DFT results

compound; space group; case; observed; method; remark; result
Hf3H2S2; R-3m; -; -; PBEsol; -; net magnetization 0.00 μB per atom
PbMo2O6; P4/mmm; wavelength: 633, thickness: 10; -; PBEsol, from the optical spectrum; -; free-carrier plasma frequency ωp 4.29 eV
Ca3La2Zn5Se4; R-3m; wavelength: 633, thickness: 10; -; r²SCAN, for the best-conducting or the mean polarisation; -; ħω_p of the lowest plasmon (most conductive polarisation or polarisation average) 11.16 eV
KMnSe2; I-4m2; -; -; r2SCAN; -; "maximum local magnetic moment 3.93 Bohr magnetons; Js 0.44 T; absolute DOS spin polarization at EF 100 %; energy by which FM order is favored over the best competing order 34 meV per magnetic atom"
RbLi2AcF6; P4/mmm; -; -; r2SCAN; -; electronic contribution to the dielectric constant from r2SCAN 2.40
PbGe2S4; Ama2; -; -; DD-r²SCANH with spin-orbit coupling; -; computed VBM–CBM gap 1.97 eV
CsFeO2; I-42d; -; -; r²SCAN+U; -; volume per atom 18.5 A^3/atom
Zr6RuTe2; P-62m; wavelength: 633, thickness: 10; -; r²SCAN, for the best-conducting or the mean polarisation; above a zero of ε1 at 3.06 eV that is too damped to count; ħω_p of the lowest plasmon (most conductive polarisation or polarisation average) 17.97 eV
Y2MnH6; Fm-3m; -; -; r2SCAN; -; volume per atom 9.2 A^3/atom
RbRhAs; P4/nmm; -; -; r²SCAN+rVV10; -; net magnetization 0.00 μB per atom
β-tellurium dioxide; -; -; TeO2 (alpha, tetragonal paratellurite, P41212): electronic permittivity 5.38 (single crystal, along c, 300 K, FT-IR reflectance); r2SCAN; -; electronic contribution to the dielectric constant from r2SCAN 4.84
ErGa3; Pm-3m; -; -; a learned potential, quasi-harmonic to first order, on a structure that the potential relaxed and DFT didn't; -; "MLIP-predicted CLTE at T = 300 K, averaged over the three axes 16.3 10⁻⁶/K; mean linear thermal expansion coefficient from 300 to 1000 K predicted by a machine-learning potential 16.7 10⁻⁶/K; MLIP-predicted mode-averaged Gruneisen parameter at T = 300 K 1.68; thermal pressure coefficient at 300 K from a machine-learning potential 3.60 MPa/K; axial thermal expansivity along a at T = 300 K using a machine-learned force field 16.3 10⁻⁶/K; b-axis CTE at 300 K (ML potential) 16.3 10⁻⁶/K"
Ti(SeO3)2; P3; -; -; HSE06; -; computed VBM–CBM gap 4.21 eV
SbOCl; Pnma; -; SbOCl (P21/c): volume 22.66 Å³/atom (diffraction); r²SCAN+rVV10; -; volume per atom 22.9 A^3/atom
(HF)4(NF3); P1; -; -; HSE06; -; computed VBM–CBM gap 9.02 eV
Rh2ZnIn; Fm-3m; -; -; r2SCAN; -; volume per atom 14.9 A^3/atom